Simulation summary

Q: What does PBE give for CuPtMn [P3m1, No. 156] (remark: not the ground state)?
A: The net magnetic moment is 1.3 μB per atom.

Task: estimate the MACE-MPA-0 (machine-learned potential) result for Ga4CdMgO8 [F-43m, No. 216].
Answer: shear modulus (Hill average) 62.14 GPa, Young's modulus (Hill average) 164.4 GPa, elastic constant C11 200.5 GPa, elastic constant C12 131.8 GPa, elastic constant C44 92.37 GPa and Poisson's ratio (Hill average) 0.323

Q: What does MACE-MPA-0 (machine-learned potential) give for Cu2NiCo [Pmm2, No. 25] ([100] axis strained uniaxially by +1%)?
A: The energy relative to the unstrained cell is 0.631 meV/atom and the uniaxial stress, positive in tension is 1.740 GPa.

Q: What does PBE+D3(BJ) give for In3GaSe3S [P3m1] (+0.8% biaxial strain in the (0001) plane) (remark: without LO-TO splitting)?
A: The highest zone-center phonon frequency is 272 cm⁻¹.

Q: What does HSE06@PBE give for ordered Mg0.75Zn0.25O [Cmmm, No. 65]?
A: The calculated band gap is 5.0 eV.

Task: estimate the PBE+D3(BJ) result for a 2D form of Pt2NbSe3S3.
Answer: mean distance to the nearest neighbour 2.468 Å, height between the outermost atoms 13.29 Å, lattice constant a 3.568 Å and mean distance from the Nb site to its 6 nearest neighbours 2.570 Å

Task: estimate the r2SCAN result for Si3As3N [P6_3/m, No. 176] (+3% biaxial strain in (0001), no Poisson relaxation).
Answer: energy relative to the unstrained cell 20.37 meV/atom and mean in-plane stress, positive in tension 5.039 GPa

Task: estimate the PBE result for GeSe2 [I-42d, No. 122].
Answer: lowest optical phonon at the zone centre (negative if imaginary) 47.39 cm⁻¹

Task: estimate the PET-OMat-S (machine-learned potential) result for MnTaSi [P-62m, No. 189].
Answer: lowest optical phonon at the zone centre (negative if imaginary) 117.8 cm⁻¹

Task: estimate the PBE result for CrZrHfN3 [I4mm, No. 107] (remark: doubtful: differences from other cells or methods may come from unequal k-meshes, smearings or other settings).
Answer: largest spin moment on one atom 2.386 μB

Q: What does PBE give for AgCoSi2 [Pmn2_1, No. 31]?
A: The density of states within about 0.2 eV of the Fermi level is 0.432 states/eV per atom.

Q: What does PET-OMAD-S+D3(BJ) (machine-learned potential) give for Bi2Cd3S2Cl8 [C2/m, No. 12]?
A: The shear modulus (Hill average) is 12.93 GPa, the Young's modulus (Hill average) is 34.60 GPa, the Poisson's ratio (Hill average) is 0.338, the longitudinal speed of sound in a polycrystal is 3.263 km/s, the transverse speed of sound in a polycrystal is 1.613 km/s and the elastic Debye temperature is 185.4 K.

Task: estimate the PBE result for Y2Si2O7 [P2_1/m, No. 11] (remark: doubtful: it includes the strain energy of another functional's geometry).
Answer: energy relative to the C2/m structure 10.92 meV/atom

Task: estimate the RPBE result for B2 AuTi [Pm-3m, No. 221].
Answer: net magnetic moment 0.5 μB per atom

In the lab, SnPbO3 (Fd-3m) shows a band gap of 2.8 eV (powder, UV-vis diffuse reflectance).
Q: What does PBE give for SnPbO3 [P4mm, No. 99]?
A: The calculated band gap is 0.9 eV.

Q: What does LDA give for TiZrPb2O6 [P4/mmm, No. 123]?
A: The hole mass (harmonic mean over directions) is 0.389 m_e.

When unstrained HgGa2S4 (defect chalcopyrite, I-4) is measured, the density is 5 g/cm³. When unstrained HgGa2S4 (tetragonal, I-4) is measured, a = 5.507, c = 10.23 Å.
Task: estimate the PBEsol result for defect chalcopyrite HgGa2S4 [I-4] (+1% biaxial strain in the (001) plane).
Answer: lattice constant a 5.566 Å, lattice constant c 10.12 Å, density 4.963 g/cm³, mean distance to the nearest neighbour 2.324 Å, shortest distance from Ga to its first shell of neighbours 2.287 Å and longest distance from Ga to its first shell of neighbours 2.288 Å

Task: estimate the PET-OMAD-S (machine-learned potential) result for Sn5Si9 [R3m, No. 160].
Answer: formation energy 0.1 eV per atom

Task: estimate the PET-OMat-S (machine-learned potential) result for CoFe3B4 [Pm, No. 6] ([001] axis strained uniaxially by +1%).
Answer: energy relative to the unstrained cell 0.613 meV/atom and uniaxial stress, positive in tension 2.501 GPa

Task: estimate the CHGNet 0.3.0+D3(BJ) (machine-learned potential) result for WSSe [P-3m1] (+1.5% uniaxial strain along [11-20]).
Answer: lowest optical phonon at the zone centre (negative if imaginary) 17.51 cm⁻¹

Q: What does PBEsol give for RuMo [P-6m2, No. 187] ((0001) in-plane biaxial strain of -2.4%)?
A: The volume is 14 Å³ per atom.

Q: What does PBEsol give for GeSi2O6 [C222, No. 21] ([001] axis strained uniaxially by -2.25%)?
A: The volume is 15 Å³ per atom.

Q: What does PBE give for Cd6HgSeTe6 [Cm]?
A: The volume is 35 Å³ per atom.

Measurements on Ga0.5In0.5Sb (alloy, F-43m) find a band gap of 0.43 eV.
Q: What does r2SCANh give for CuAu-ordered InGaSb2 [P-4m2]?
A: The calculated smallest direct gap is 0.535 eV.